| compound | symmetry | case | method | remark | result | expt. |
|---|---|---|---|---|---|---|
| CdGePb2O4 | I4mm | - | r2SCAN+rVV10 | - | calculated energy band gap 0.72 eV | - |
| Re2S3Se | P-3m1 | - | PBE | - | electronic density of states near the Fermi level (within about 0.4 eV) 0.847 states/eV per atom | - |
| Ag2InSn | No. 65 | - | PW91 | doubtful | electronic density of states near the Fermi level (within about 0.2 eV) 0.322 states/eV per atom | - |
| GaB3N4 | No. 44 | P = 3 GPa | rev-vdW-DF2 | - | calculated energy band gap 1.10 eV | - |
| ordered Si0.25Ge0.75 | No. 115 | +3.6% (001) biaxial strain | Tersoff (force field) | - | lowest q = 0 optical phonon frequency ν_opt (minus sign if imaginary) 159.1 cm-1 | - |
| TaW2MoS8 | P-6m2 | - | GFN1-xTB (tight binding) | - | lowest q = 0 optical phonon frequency ν_opt (minus sign if imaginary) 12.84 cm-1 | - |
| ZrSiN2O | No. 9 | - | PBE | doubtful: it includes the strain energy of another functional's geometry | formation energy from the elements -1.78 eV per atom | - |
| 2H-SnS2 | P-3m1 | +1.6% biaxial strain in the (0001) plane | PBE+D3(BJ) | doubtful | average high-frequency dielectric constant 8.427; zero-frequency electronic refractive index (directional average) 2.903 | unstrained SnS2 (P-3m1): electronic permittivity = 7.6 (in the basal plane), refractive index = 2.85 (at 589 nm, middle principal value) |
| CrTaS4 | No. 65 | uniaxial ε_[010] = +1.5%, ε⊥ = 0 | PBEsol | - | magnetic moment per atom 0.45 μ_B/atom | - |
| InAlN2 | Cm | +1.2% uniaxial strain along [010] | r²SCAN | - | average volume per atom 12.9 A^3/atom | - |
| ordered In0.5Al0.5Sb | No. 8 | - | PBEsol | - | average volume per atom 25.3 A^3/atom | - |
| ordered InTe0.25Se0.5S0.25 | No. 156 | - | PBE+D3(BJ) | doubtful: the gap is so narrow that the bands may be inverted | hole conductivity effective mass (directional harmonic mean) 0.162 m₀ | - |
| ZnTe | F-43m | - | AM05 | - | average volume per atom 28.2 A^3/atom | volume = 28.08 Å³/atom (diffraction) |
| TaNbO5 | No. 6 | - | HSE06@PBE | - | calculated energy band gap 3.68 eV | - |
| TiCoCu2 | No. 99 | +0.5% (001) biaxial strain | MACE-MPA-0 (machine-learned potential) | - | E_strained − E_unstrained 0.407 meV per atom; ⟨σ∥⟩ (tension positive) 1.032 GPa | - |
| fluorite-type PtAl2 | Fm-3m | - | MS2 | - | average volume per atom 17.1 A^3/atom | volume = 17.20 Å³/atom (diffraction) |
| NiN2O6 | Pa-3 | - | PBEsol | - | largest on-site spin moment 1.567 Bohr magnetons | - |
| Ti2SiGe | C2/m | - | PBEsol | - | formation energy from the elements -0.57 eV per atom | - |
| Ti2C (dititanium carbide) | No. 227 | - | PBEsol | - | electronic density of states near the Fermi level (within about 0.4 eV) 0.521 states/eV per atom; Hill shear modulus 83.75 GPa; modulus of elasticity (Hill average) 211.8 GPa; C11 214.7 GPa; C12 117.8 GPa; C44 120.8 GPa | - |
| Ga2NBr | No. 156 | - | rVV10 | - | average volume per atom 21.2 A^3/atom | - |
| AuAg | No. 74 | - | PBE | - | electronic density of states near the Fermi level (within about 0.4 eV) 0.304 states/eV per atom; ΔE vs. R-3m order -7.885 meV per atom | - |
| rutile SnO2 | P42/mnm | -3% uniaxial strain along [001] | PBEsol | without LO-TO splitting | top zone-centre optical mode 740 cm-1 | unstrained SnO2 (rutile, P42/mnm): highest zone-centre phonon = 779.2 cm⁻¹ (powder, Raman) |
| HfCo4Al8 | No. 139 | - | MACE-MPA-0 (machine-learned potential) | - | bulk elastic modulus 140 GPa | - |
| Na2CoSnO4 | No. 12 | - | HSE06 | - | magnetic moment per atom 0.38 μ_B/atom | - |
| CaCuOSe | No. 63 | - | PBE | - | formation energy from the elements -1.33 eV per atom | - |
| ordered BaHf0.5Ti0.5O3 | No. 123 | P = 8 GPa | PBEsol | - | lattice constant a 4.019 Å; lattice parameter c 7.977 Å; mass per unit volume 7.692 g cm⁻³; mean NN distance 2.136 Å; average nearest-neighbor distance at the 6-coordinate Hf site 2.030 Å | - |
| ordered Cd0.25Mg0.75O | No. 156 | sheared by +5.4% between the [0001] and [11-20] axes | PBE | - | calculated direct gap Eg,dir 1.202 eV | - |
| In2Ag3Ge2 | No. 12 | - | PBE | - | average nearest-neighbor distance at the 6-coordinate Ge site 2.841 Å | - |
| ordered Sn0.2Ge0.8Se0.2Te0.8 | No. 8 | (100) biaxial strain, ε∥ = -3%, ε⊥ = 0 | rVV10 | doubtful | hole conductivity effective mass (directional harmonic mean) 0.154 m₀; E_strained − E_unstrained 14.01 meV per atom | - |
| Pd3Cu3Sn2 | R3m | - | PET-OMat-S (machine-learned potential) | - | lowest q = 0 optical phonon frequency ν_opt (minus sign if imaginary) 53.70 cm-1 | - |
| face-centered cubic cobalt metal | - | -2.4% (001) biaxial strain | PBEsol | - | average volume per atom 10.2 A^3/atom | unstrained Co (Fm-3m): volume = 11.13 Å³/atom (diffraction) |
| CdZn3S2Se2 | P3m1 | - | PET-OMAD-S (machine-learned potential) | - | average volume per atom 22.1 A^3/atom | - |